Computed values

| Compound | Symmetry | Case | Method | Remark | Result | measured |
|---|---|---|---|---|---|---|
| LiNbO3-type ZnGeO3 | R3c | - | PBEsol | - | calculated smallest direct gap 1.595 eV | - |
| Ti3CoPt2Si3 | P3m1 | -2% biaxial strain in the (0001) plane | revTPSS | - | calculated band gap 0.00 eV | - |
| HfTaMo2Ge2 | P4mm | - | PET-OMAD-S (machine-learned potential) | - | formation energy -0.39 eV/atom | - |
| C8H8N18O8 | P-1, #2 | +2% biaxial strain in the (001) plane | rVV10 | doubtful | mean electron effective mass 8.30 m_e | - |
| Sc2Ir2Al | Immm, #71 | - | PBEsol | - | formation energy -0.92 eV/atom | - |
| LaMnIn5 | P4/mmm | - | PET-OMat-S (machine-learned potential) | - | bulk modulus 52 GPa | - |
| V3Se4 | P-1 | - | PET-OMat-S (machine-learned potential) | - | volume 18.0 Å³/atom | V3Se4 (C2/m): volume = 18.24 Å³/atom (diffraction) |
| Cd2SnSe3 | P-3m1 | - | LDA | - | density of states within about 0.2 eV of the Fermi level 0.127 states/eV per atom | - |
| Ag4Ge2S4TeSe | Cm | - | CAM-B3LYP | - | calculated band gap 4.10 eV | - |
| Ru2CuAl | P4/mmm, #123 | - | rSCAN | - | density of states within about 0.2 eV of the Fermi level 0.787 states/eV per atom | - |
| C9H3I2NO2S | C2/c, #15 | - | r²SCAN+D4 | - | hole mass (harmonic mean over directions) 3.788 m_e | - |
| TiMo2Si3C6 | P3m1 | - | PBEsol | - | volume 11.5 Å³/atom | - |
| CoNi7 | P-6m2, #187 | - | PET-OMat-S (machine-learned potential) | - | lowest optical phonon at the zone centre (negative if imaginary) 137.4 cm⁻¹ | - |
| CBr2Se4 | Pna21 | -1.5% uniaxial strain along [010] | DSH | - | calculated smallest direct gap 3.062 eV | - |
| TaWTi3C5 | R3m, #160 | on the lattice of ZrWTi3C5 | PBEsol | - | calculated band gap 0.00 eV | - |
| SrO | P63/mmc, #194 | +2% biaxial strain in the (11-20) plane, other dimensions held | TASK | - | reflectance at 589 nm 7.822 %; refractive index at 589 nm 1.776; extinction coefficient at 589 nm 0.000; refractive index at 193 nm 2.176; extinction coefficient at 193 nm 0.251 | unstrained SrO (Fm-3m): refractive index = 1.87 (average index) |
| CrSnO2 | P63/mmc | spins up-down-up-down | MS0 | - | largest spin moment on one atom 2.864 μB; energy relative to the parallel start 1.384 meV per Cr atom | - |
| HfNi6Ge6 | P6/mmm, #191 | +1.5% biaxial strain in the (0001) plane, other dimensions held | r²SCAN+SOC | - | density of states within about 0.4 eV of the Fermi level 0.558 states/eV per atom; energy relative to the unstrained cell 6.381 meV/atom; mean in-plane stress, positive in tension 4.960 GPa | - |
| Mn5Ga2Ge | I-4m2, #119 | +1% biaxial strain in the (001) plane | PBEsol | not the ground state | density of states within about 0.4 eV of the Fermi level 1.046 states/eV per atom; largest spin moment on one atom 2.504 μB; energy relative to the unstrained cell 0.532 meV/atom; mean in-plane stress, positive in tension 0.556 GPa | - |
| Cs4Ca2Cl4IBr3 | Amm2, #38 | +1% uniaxial strain along [010] | LDA | doubtful | hole mass (harmonic mean over directions) 1.661 m_e | - |
| Hf4Ru5In | P4/mmm, #123 | - | r2SCAN | - | density of states within about 0.2 eV of the Fermi level 0.211 states/eV per atom; shear modulus (Hill average) 104.1 GPa; Young's modulus (Hill average) 266.7 GPa; elastic constant C11 382.6 GPa; elastic constant C12 120.2 GPa; elastic constant C13 115.0 GPa | - |
| urea (CH4N2O) | P-421m | at 3 GPa | rVV10 | - | calculated band gap 4.84 eV | CH4N2O (P-421m) at ambient pressure: optical gap = 6.18 eV (optical data) |
| CdO | P3m1, #156 | - | LAK | - | calculated band gap 0.23 eV | CdO (Fm-3m): band gap = 0.8 eV |
| MgTiCuGa | Pmmm | - | LDA (VWN) | - | density of states within about 0.2 eV of the Fermi level 0.594 states/eV per atom; mean Fermi velocity 3.777 10⁵ m/s | - |